Simulation summary

HSE06+D3(BJ) run on bismuthinite (Bi2S3) [Pnma], -3% uniaxial strain along [001], other dimensions held finished: computed min. direct gap = 1.940 eV; vs experiment: Bi2S3 (Pnma): smallest direct gap = 1.7 eV (electrodeposited film)
GW (G0W0 from r2SCAN) run on monoclinic K2TaNbO6 [Cm, No. 8], under uniaxial strain of -1% in the [001] direction finished: computed min. direct gap = 3.815 eV
GLLB-SC run on monoclinic ScGa2AlN4 [Pm, No. 6] finished: computed min. direct gap = 4.472 eV
rSCAN run on tetragonal MgHgSn2P4 [I-4, No. 82] finished: computed min. direct gap = 0.977 eV
HSE run on Mg4BiSe2Cl [I4/mmm] finished: computed min. direct gap = 2.138 eV
HSE12 run on LiAgC2 [P-6m2], -1.5% biaxial strain in the (0001) plane finished: computed min. direct gap = 3.710 eV, hole effective mass (harmonic mean over directions) = 1.176 m_0
HSE06+D3 run on monoclinic C4O2Te4 [P21/c, No. 14] finished: computed min. direct gap = 2.341 eV, hole effective mass (harmonic mean over directions) = 1.227 m_0
HSEsol run on trigonal Zn3STe2 [P3m1, No. 156] finished: computed min. direct gap = 1.099 eV
WC run on trigonal Cd3Zn3SSe5 [P3m1, No. 156] finished: computed min. direct gap = 0.515 eV
HSE run on monoclinic Pb2Te3 [C2/c, No. 15] finished: computed min. direct gap = 0.913 eV, hole effective mass (harmonic mean over directions) = 0.190 m_0
HSE06@PBE run on Ba2YNbO6 [Fm-3m], +0.5% uniaxial strain along [111] finished: computed min. direct gap = 4.893 eV; vs experiment: unstrained Ba2YNbO6 (Fm-3m): band gap = 3.8 eV (powder, diffuse reflectance)
GW (G0W0 from r2SCAN) run on triclinic C2INO [P-1, No. 2] finished: computed min. direct gap = 4.706 eV
rev-vdW-DF2 run on In2Al2STe3 [P3m1], +2% biaxial strain in the (0001) plane, other dimensions held finished: computed min. direct gap = 0.299 eV
DFT-LDA run on triclinic C4H6N4O3S2 [P-1, No. 2] finished: computed min. direct gap = 3.297 eV
HSE06+D3 run on triclinic C11H13ClN2O [P-1, No. 2], +1.5% strain along [100], no Poisson relaxation finished: computed min. direct gap = 4.206 eV
r2SCAN0 run on rhombohedral LuSc3O6 [R-3, No. 148] finished: computed min. direct gap = 7.070 eV, median photon energy of the optical transitions = 11.24 eV